Calculated properties

- Al1 Ga3 In2 Sb6 (P3m1): DFT-PBEsol (remark: without LO-TO splitting) highest optical phonon frequency at Γ 314 cm^-1
- Sr7CaSn8O24 (Pm-3m): rigid-ion Morse (force field) (remark: without LO-TO splitting) highest optical phonon frequency at Γ 890 cm^-1
- fluorite-type LuH$_{2}$: DFT-PBE (remark: without LO-TO splitting) highest optical phonon frequency at Γ 1178 cm^-1; vs observed: highest zone-centre phonon = 1200 cm⁻¹ (powder, Raman spectroscopy)
- C (Fd$\bar{3}$m), -1% biaxial strain in the (111) plane: AIREBO (force field) (remark: without LO-TO splitting) highest optical phonon frequency at Γ 1689 cm^-1; vs observed: unstrained C (diamond, Fd-3m): highest zone-centre phonon = 1332 cm⁻¹ (single crystal, T2g, Raman)
- cubic SrTiO$_{3}$ (Pm$\bar{3}$m), at 2 GPa: DFT-PBEsol (remark: without LO-TO splitting) highest optical phonon frequency at Γ 545 cm^-1; vs observed: SrTiO3 (cubic perovskite, Pm-3m) at ambient pressure: highest zone-centre phonon = 546.1 cm⁻¹ (single crystal, 300 K, FTIR reflectivity)
- Ga1 O3 Sc1 (R3m), on the lattice of GaAlO3: DFT-PBEsol (remark: without LO-TO splitting) highest optical phonon frequency at Γ 864 cm^-1
- Zr2AsN2 (I4/mmm), at 2 GPa: PET-OMat-S (machine-learned potential) (remark: without LO-TO splitting) highest optical phonon frequency at Γ 697 cm^-1
- Sr2InVS6 (Pmm2): DFT-PBEsol (remark: without LO-TO splitting) highest optical phonon frequency at Γ 450 cm^-1
- C2 Mo1 Ta2 Zr1 (P3m1): PET-OMAD-S (machine-learned potential) (remark: without LO-TO splitting) highest optical phonon frequency at Γ 667 cm^-1
- D03 Cu$_{3}$Al (Fm$\bar{3}$m): MACE-MPA-0 (machine-learned potential) (remark: without LO-TO splitting) highest optical phonon frequency at Γ 286 cm^-1
- Au1 Bi1 In1 Ni3 (P3m1): PET-OMat-S (machine-learned potential) (remark: without LO-TO splitting) highest optical phonon frequency at Γ 176 cm^-1
- BaSe2 (I4/mmm): DFT (LDA) (remark: without LO-TO splitting) highest optical phonon frequency at Γ 263 cm^-1
- TaMo7 (C2/m): RPBE (remark: without LO-TO splitting) highest optical phonon frequency at Γ 255 cm^-1
- KMgBi (P4/nmm): DFT-PBE (remark: without LO-TO splitting) highest optical phonon frequency at Γ 242 cm^-1
- Cd2 Hg1 S3 (I$\bar{4}$m2), +2% biaxial strain in the (001) plane, other dimensions held: DFT-PBEsol (remark: without LO-TO splitting) highest optical phonon frequency at Γ 264 cm^-1
- Ni3 O6 S1 (R3), on the lattice of Ni3SeO6: DFT-r2SCAN (remark: without LO-TO splitting) highest optical phonon frequency at Γ 681 cm^-1
- C2 Ge2 Hf1 Si3 (Cm): MACE-MPA-0 (machine-learned potential) (remark: without LO-TO splitting) highest optical phonon frequency at Γ 697 cm^-1
- Cu1 Pt1 (P4/mmm), at 6 GPa: PET-OMat-S (machine-learned potential) (remark: without LO-TO splitting) highest optical phonon frequency at Γ 238 cm^-1
- Ba2ZrTiO6 (Amm2): PET-MAD-S 1.6+D3(BJ) (machine-learned potential) (remark: without LO-TO splitting) highest optical phonon frequency at Γ 703 cm^-1
- ordered W$_{0.5}$Mo$_{0.5}$Se$_{2}$ (P$\bar{6}$m2), -0.75% uniaxial strain along [0001]: GFN1-xTB (tight binding) (remark: without LO-TO splitting) highest optical phonon frequency at Γ 305 cm^-1
- ordered Ga$_{0.5}$Al$_{0.5}$P (P$\bar{4}$m2), +1.5% uniaxial strain along [001], other dimensions held: DFT-PBEsol (remark: without LO-TO splitting) highest optical phonon frequency at Γ 423 cm^-1
- Br3 Cs2 I3 Nb2 (Amm2), +1% biaxial strain in the (001) plane: SevenNet-l3i5 (machine-learned potential) (remark: without LO-TO splitting) highest optical phonon frequency at Γ 266 cm^-1
- Co1 Ge2 Pd1 Pt2 Si2 (Pm): MACE-MPA-0 (machine-learned potential) (remark: without LO-TO splitting) highest optical phonon frequency at Γ 349 cm^-1
- B1 C2 P1 (Pmm2): DFT-PBEsol (remark: without LO-TO splitting) highest optical phonon frequency at Γ 1025 cm^-1